DFT results

NaLi2Sb [No. 44] / r²SCAN, of the electrons alone, at long wavelengths / refractive index: 2.833 / birefringence: 0.017
Ca2TiGeO6 [No. 11] / r2SCAN meta-GGA / mass per unit volume: 4.58 g cm⁻³ / formation energy ΔEcp relative to the most competing phases: 20 meV atom⁻¹ / E_coh: 5.95 eV/atom
HfTiCH2 [No. 156], wavelength: 633, thickness: 10 / r²SCAN, from the optical spectrum / plasma frequency of the Drude term: 4.00 eV
Na3AsSe4 [No. 217] / r²SCAN+rVV10 / calculated band-gap energy: 0.83 eV
K2SnSe3 [No. 36] / r²SCAN+rVV10 / formation energy from the elements: -0.99 eV/atom
BaCuBi3 [No. 221] / r²SCAN+rVV10 / volume per atom: 31.0 Å3/atom
Nb6RuPd [No. 200] / DFT-LDA / volume per atom: 16.4 Å3/atom
beta-LiAlSiO4 [No. 181] / r²SCAN+rVV10 / mass per unit volume: 2.33 g cm⁻³ / formation energy ΔEcp relative to the most competing phases: 37 meV atom⁻¹ / E_coh: 6.12 eV/atom [measured: LiAlSiO4 (eucryptite): density 2.6 g/cm³]
YOs2 [No. 227] / linear response in PBEsol / EPC constant λ: 1.13 [measured: YOs2 (hexagonal Laves C14, MgZn2-type, P63/mmc): electron–phonon coupling constant 0.63 (by McMillan's formula, heat capacity with McMillan inversion)]
LaTh2 [No. 129] / anisotropic Eliashberg theory in PBEsol / anisotropic Eliashberg Tc: 2.5 K
KAuSe2 [P4/mbm] / r²SCAN+rVV10 / mass per unit volume: 6.09 g cm⁻³ / formation energy ΔEcp relative to the most competing phases: -54 meV atom⁻¹ / E_coh: 3.22 eV/atom
ZnAlSbSe [No. 9] / a calculation of effective masses (r²SCAN on HSE06's structure, without spin-orbit coupling) / mean hole effective mass mh*: 0.75 m0 / electron density-of-states effective mass: 0.12 m0 / electron effective mass in the lightest direction: 0.11 m0 / effective electron mass mn* in the direction of largest mass: 0.13 m0 / vertical energy gap from the conduction band edge to the next band up: 0.54 eV / hole DOS mass: 1.51 m0
CsCuF4 [I4/mcm] / HSE06 hybrid DFT / calculated band-gap energy: 4.11 eV
CaTiN2 [No. 129] / r2SCAN meta-GGA / low-frequency dielectric constant: 28.3
SbF4 [Cm] / r²SCAN+D4 / formation energy from the elements: -2.40 eV/atom
MgTcP [No. 129] / a learned potential, quasi-harmonic to first order, on a structure that the potential relaxed and DFT didn't / αL (directional avg., 300 K, ML potential): 7.4 ppm/°C / MLIP-predicted mean CLTE, 300 K to 1000 K: 8.1 ppm/°C / average Grüneisen parameter at 300 K from a machine-learning potential: 1.27 / thermal pressure coefficient at 300 K from a machine-learning potential: 2.91 MPa/K / linear thermal expansion coefficient along the a axis at 300 K from a machine-learning potential: 4.1 ppm/°C / linear thermal expansion coefficient along the b axis at 300 K from a machine-learned potential: 4.1 ppm/°C
PtAuAl4 [No. 123] / r2SCAN meta-GGA / total magnetic moment per atom: 0.00 μB/atom
CdIn2Te4 [No. 121] / r²SCAN+rVV10 with independent particles and r²SCAN+rVV10's gap / ion-clamped dielectric constant within the independent-particle approximation (IPA): 9.15 / polarization-dependent absorption edge shift: 0.22 eV
Ca3SbH(BH4)2 [No. 4], no spin / r2SCAN meta-GGA / formation energy from the elements: -0.55 eV/atom
Ba5O4(O2) [No. 8] / r2SCAN meta-GGA / low-frequency dielectric constant: 30.1
SrTiCl6 [No. 1] / HSE06 hybrid DFT / calculated min. direct gap: 3.45 eV
UCo2B2 [No. 139] / r2SCAN meta-GGA / volume per atom: 11.5 Å3/atom
BaY3Zn4Se2 [No. 166] / r²SCAN, from the Fermi surface / mean intraband plasma frequency: 2.74 eV
ordered Mg0.5Zn0.5Se [No. 122] / r²SCAN with spin-orbit coupling / spin-orbit split-off energy ΔSO (r2SCAN): 0.371 eV / VB-edge spin splitting Δv from r2SCAN: 0.000 meV / Rashba parameter at the VBM (r2SCAN): 0.01 eV Å / r2SCAN spin splitting at the conduction band minimum: 0.000 meV / Rashba parameter at the conduction band minimum (r2SCAN): 0.00 eV Å
Pb2Bi2Se5 [No. 164] / HSE06 hybrid DFT / calculated min. direct gap: 0.92 eV
Na2BaTiS4 [No. 122] / DFT (PBEsol) / volume per atom: 23.7 Å3/atom
KTlI2 [No. 123] / HSE06 hybrid DFT / calculated band-gap energy: 2.47 eV
Ra3Ga2Se6 [No. 15] / r²SCAN+rVV10 / volume per atom: 31.7 Å3/atom
CaCuGe [No. 129] / r²SCAN+rVV10 / formation energy from the elements: -0.49 eV/atom
Cs2TiSe3 [Cmcm] / HSE06 hybrid DFT / calculated band-gap energy: 1.75 eV
Pb2ThO4 [I4/mmm] / DD-r²SCANH with spin-orbit coupling / calculated band-gap energy: 3.19 eV
Rb3(N3)Cl2 [C2/m] / r2SCAN meta-GGA / mass per unit volume: 2.62 g cm⁻³ / formation energy ΔEcp relative to the most competing phases: 16 meV atom⁻¹ / E_coh: 3.59 eV/atom